orthorhombic Ta2NbSi6 (space group C222) ((001) in-plane biaxial strain of -3%) was studied in DFT (r2SCAN), where its unit-cell parameter a equals 4.642 Å, its unit-cell edge length b equals 8.041 Å, its c-axis length equals 6.643 Å, its calculated density equals 8.349 g/cm3, its average nearest-neighbor distance equals 2.570 Å and its smallest first-neighbour distance of tantalum equals 2.600 Å. cubic K3W4O12 (space group Im-3m) (at 8 GPa) was studied in DFT (PBEsol), where its unit-cell parameter a equals 7.688 Å, its calculated density equals 7.635 g/cm3 and its average nearest-neighbor distance equals 2.046 Å. monoclinic Co3Ni2Si10 (space group C2/m) (uniaxially strained by -1% along [010]) was studied in DFT (PBE), where its unit-cell parameter a equals 12.63 Å, its unit-cell edge length b equals 3.761 Å, its c-axis length equals 9.339 Å, its calculated density equals 4.936 g/cm3, its average nearest-neighbor distance equals 2.310 Å and its smallest first-neighbour distance of silicon equals 2.295 Å. Experimentally, OsSi (P213) has a = 4.729 Å and a density of 13.71 g/cm³ (FeSi type). FeSi-type osmium monosilicide (space group P213) was studied in DFT (PBEsol), where its unit-cell parameter a equals 4.749 Å, its calculated density equals 13.54 g/cm3, its average nearest-neighbor distance equals 2.380 Å and its minimum pair distance r_min around Os sites equals 2.380 Å. Within DFT (PBEsol), orthorhombic Ni3Fe5 (space group Cmm2) (at 12 GPa) is found to have a unit-cell parameter a of 3.102 Å, a unit-cell edge length b of 3.625 Å, a c-axis length of 14.61 Å, a calculated density of 9.205 g/cm3, an average nearest-neighbor distance of 2.373 Å and a mean distance d_avg of the 8 nearest atoms from the Ni site of 2.378 Å. tetragonal Li2FeF4 (space group P4122) was studied in PBE+U, where its unit-cell parameter a equals 6.012 Å and its c-axis length equals 8.582 Å. tetragonal Ca2CuFeO4 (space group P4/mmm) was studied in DFT (PBEsol), where its unit-cell parameter a equals 3.820 Å, its c-axis length equals 6.359 Å, its calculated density equals 4.715 g/cm3, its average nearest-neighbor distance equals 2.044 Å, its smallest first-neighbour distance of calcium equals 2.444 Å and its longest Ca–neighbour distance in the first coordination sphere equals 2.527 Å. Mo4S3Te5 (space group Pm) (+1.5% biaxial strain in the (001) plane) was studied in PBE+D3(BJ), where its unit-cell parameter a equals 6.172 Å, its unit-cell edge length b equals 3.387 Å, its c-axis length equals 12.60 Å, its calculated density equals 7.053 g/cm3, its average nearest-neighbor distance equals 2.565 Å and its smallest first-neighbour distance of tellurium equals 2.697 Å. monoclinic Ni4In3Al3 (space group P2/m) (uniaxially strained by -1.2% along [100]) was studied in DFT (PBE), where its unit-cell parameter a equals 5.109 Å, its unit-cell edge length b equals 4.214 Å, its c-axis length equals 7.416 Å, its calculated density equals 6.865 g/cm3, its average nearest-neighbor distance equals 2.477 Å and its smallest first-neighbour distance of nickel equals 2.409 Å. orthorhombic BaLaAg10 (space group Pmmm) was studied in DFT (PBEsol), where its unit-cell parameter a equals 4.683 Å, its unit-cell edge length b equals 6.949 Å, its c-axis length equals 8.013 Å, its calculated density equals 8.629 g/cm3 and its average nearest-neighbor distance equals 2.842 Å. Measurements on unstrained BiTe (tsumoite, P-3m1) find a density of 8.23 g/cm³ (calculated from X-ray cell). rhombohedral BiTe (bismuth monotelluride) (space group R-3m) ((0001) in-plane biaxial strain of -1%) was studied in DFT (PBE), where its unit-cell parameter a equals 4.789 Å, its c-axis length equals 10.16 Å, its calculated density equals 8.305 g/cm3, its average nearest-neighbor distance equals 3.243 Å, its smallest first-neighbour distance of bismuth equals 3.243 Å and its longest Bi–neighbour distance in the first coordination sphere equals 3.243 Å. Within DFT (PBEsol), Sn7Si3 (space group Imm2) (+1% biaxial strain in the (001) plane) is found to have a unit-cell parameter a of 3.850 Å, a unit-cell edge length b of 5.748 Å, a c-axis length of 21.81 Å, a calculated density of 6.300 g/cm3, an average nearest-neighbor distance of 2.766 Å and a smallest first-neighbour distance of tin of 2.715 Å.